First-principles data

Task: estimate the r2SCAN+SOC result for Ag2ZnSiS2Te2 (C2).
Answer: cell volume per atom 24.8 Å3/atom

Q: What does HSE06+D3(BJ) give for titanium tin platinum sulfide (TiSnPtS₆) (P3m1, no. 156)?
A: The calculated bandgap is 0.79 eV.

Q: What does rVV10 give for rhombohedral Bi2Te3 (R-3m) (at 1.5 GPa)?
A: The cell volume per atom is 34.8 Å3/atom.
In the lab, Bi2Te3 (R-3m) at ambient pressure shows a volume of 33.87 Å³/atom (diffraction).

Task: estimate the rVV10 result for TiHf₂Se₄S₂ (C2/m, no. 12).
Answer: cell volume per atom 23.8 Å3/atom

Task: estimate the r2SCAN meta-GGA result for ordered Ge₀.₂₅Si₀.₇₅ (P4̄m2, no. 115) (+0.8% uniaxial strain along [100]).
Answer: c-axis length 10.94 Å, density 3.132 g/cm^3, average nearest-neighbour interatomic distance 2.375 Å, shortest Si–neighbor distance in the first coordination shell 2.361 Å, maximum first-shell bond length around silicon 2.401 Å and average transverse strain -0.155 %

Q: What does HSE06 hybrid DFT give for sodium lithium calcium phosphide (Na₂Li₂CaP₂) (R3̄m, no. 166) (-0.8% uniaxial strain along [1-100])?
A: The calculated Eg (direct) is 2.036 eV.

Task: estimate the r2SCAN meta-GGA result for L12 Rh₃Nb (+3% biaxial strain in the (110) plane, other dimensions held) (remark: without LO-TO splitting).
Answer: highest Γ-point phonon frequency 208 cm⁻¹

Q: What does DFT (PBEsol) give for Y4InGa3Se2 (Pm)?
A: The DOS within ~0.4 eV of EF is 0.245 states/eV per atom, the G_VRH is 48.72 GPa, the E_Hill is 120.5 GPa, the highest Γ-point phonon frequency of the simulation cell is 261.6 cm⁻¹, the ΔE_mix vs. R3̄m Y₂Ga₂Se and R3̄m Y₂In₂Se is 12.59 meV per atom and the ν_VRH is 0.237.